First-principles data

Compound  Symmetry  Case  Functional  Remark  Result  measured
Sn2TeSSe2  -  sheet, -0.75% biaxial strain in its plane  PBE  doubtful  electron work function 4.99 eV  -
AgInPBr  P2/m  -  PET-OMAD-S (machine-learned potential)  -  lowest zone-center optical phonon frequency (negative if imaginary) 15.89 cm^-1  -
B<sub>6</sub>N<sub>5</sub>As  R32  -  GFN1-xTB (tight binding)  -  average electron effective mass 1.01 m0  -
CoFe  Pm-3m  -  r2SCAN  -  magnetic moment 2.43 Bohr magnetons per atom  saturation moment per atom = 2.35 μB (CsCl type (B2), atomically ordered)
CuVSSe  Pmm2  +0.5% isotropic strain within the (001) plane  PBEsol  -  distance from selenium to the furthest atom in its first coordination sphere 2.420 Å; lattice strain Δd/d<sub>0</sub> of the (001) planes -0.767 %  -
NaGe<sub>5</sub>  P-42<sub>1</sub>m  -  PBEsol  -  electronic DOS in a window of about ±0.4 eV centered on the Fermi energy 0.192 states/eV per atom  -
ScB<sub>6</sub>N<sub>7</sub>  Fmm2  -  LDA  -  computed direct band gap 2.360 eV  -
SnO<sub>2</sub>  P6<sub>4</sub>22  -  PBE  -  computed direct band gap 1.868 eV  SnO2 (P42/mnm): band gap = 3.6 eV (300 K, optical)
GaTe  -  freestanding sheet, in-plane uniaxial ε = +3%, ⊥ shortest lattice translation  HSE06  -  computed bandgap 2.07 eV  -
ZrTaNbN3  Imm2  +0.5% uniaxial strain along [100]  PBE  -  computed bandgap 0.00 eV  -
CaOsS3  I4/mcm  -  MACE-MPA-0 (machine-learned potential)  -  lowest zone-center optical phonon frequency (negative if imaginary) -120.7 cm^-1  -
CdZnS2  R3m  -  PBE  -  isotropic shear modulus μ (Hill approximation) 23.03 GPa; aggregate Young's modulus Y (VRH) 61.15 GPa; C<sub>11</sub> 92.58 GPa; C<sub>12</sub> 41.33 GPa; C<sub>13</sub> 38.73 GPa  -
WGeSi<sub>2</sub>O<sub>8</sub>  Pmmm  -  r2SCAN  -  V/N 9.2 Å^3/atom  -
Pb2TaTiO6  Fm-3m  -  PBEsol  -  V/N 12.7 Å^3/atom  -
MgZnSe<sub>2</sub>  R-3m  at 0.5 GPa  HSE06@PBE  doubtful: the step to a band edge, which was taken from another method's bands, may not hold here  computed direct band gap 1.467 eV  -
PdNi<sub>6</sub>AgIn<sub>4</sub>  Pmm2  +0.75% isotropic strain within the (001) plane  PBE  -  computed bandgap 0.00 eV  -
Ti<sub>3</sub>IrSi<sub>4</sub>  Pm  -  r²SCAN+D3(BJ)-ATM  -  electronic DOS in a window of about ±0.2 eV centered on the Fermi energy 0.483 states/eV per atom  -
ScGe2SbTe5  P3m1  -1% biaxial strain in the (0001) plane  rev-vdW-DF2  -  cell parameter a 4.172 Å; lattice parameter c 17.20 Å; density ρ 6.085 g cm⁻³; nearest-neighbor distance averaged over all atoms 2.921 Å; shortest Sc–neighbor distance in the first coordination shell 2.878 Å; distance from scandium to the furthest atom in its first coordination sphere 3.005 Å  -
LiCa<sub>4</sub>GaAs<sub>4</sub>  Cm  -  PBE  without LO-TO splitting  ω<sub>max</sub>(Γ) 457 cm^-1  -
In<sub>5</sub>N<sub>2</sub>Sb<sub>3</sub>  R3m  -  PET-OMat-S (machine-learned potential)  -  B<sub>0</sub> 41 GPa  -
BiSbSe2Te  R3m  +1.5% biaxial strain in the (0001) plane  HSE06  -  computed bandgap 0.65 eV  unstrained BiSbSe2Te (tetradymite solid solution, R-3m): band gap = 0.3 eV (77 K, scanning tunneling spectroscopy)
Ti<sub>3</sub>SiC<sub>4</sub>  P-43m  -  SCAN  -  computed bandgap 1.04 eV  -
Mn<sub>6</sub>Pt<sub>5</sub>Ni  Pmmm  -  PET-OMat-S (machine-learned potential)  -  lowest zone-center optical phonon frequency (negative if imaginary) 48.15 cm^-1  -
Tl<sub>3</sub>AsS<sub>3</sub>  R3m  strained +6.75% in shear between [0001] and [11-20]  PBEsol  -  average electron effective mass 0.32 m0  -